crystal; symmetry; system; functional; volume [Å³/atom]; observed
orthorhombic germanium dioxide; C2221; -2% (001) biaxial strain; PET-MAD-S 1.6 (machine-learned potential); 15.6; unstrained GeO2 (P42/mnm): volume 9.20 Å³/atom (diffraction)
tetragonal Co2Cu; I4/mmm; -; GGA-PBE; 11.3; -
Ag2In; P63/mmc; at 5 GPa; PET-OMat-S (machine-learned potential); 18.6; -
24R-zinc sulfide; -; [0001] axis strained uniaxially by +1%; CHGNet 0.3.0+D3(BJ) (machine-learned potential); 19.6; unstrained ZnS (P63mc): volume 19.81 Å³/atom (diffraction)
monoclinic Ga2AlN3; Cm; -4.5% (100) biaxial strain; PBEsol+D3; 10.7; -
cubic rubidium bromide; Pm-3m; -2% (001) biaxial strain; PET-OMat-S+D3(BJ) (machine-learned potential); 33.6; unstrained RbBr (Fm-3m): volume 40.65 Å³/atom (diffraction)
trigonal SnGe5Si2; P3m1; [0001] axis strained uniaxially by -1%; GFN1-xTB (tight binding); 24.4; -
orthorhombic WMoO6; Pmn21; -; r²SCAN+rVV10; 12.3; -
tetragonal LaBiGa2O6; P4/mmm; 12 GPa; GGA-PBE; 11.2; -
HfTiCN; R3m; -; MACE-MPA-0 (machine-learned potential); 11.0; -
tetragonal BAlN2; P-4m2; -1% (001) biaxial strain; PET-OMAD-S (machine-learned potential); 8.0; -
tetragonal In3GaSe4; I-42m; -; r²SCAN; 27.2; -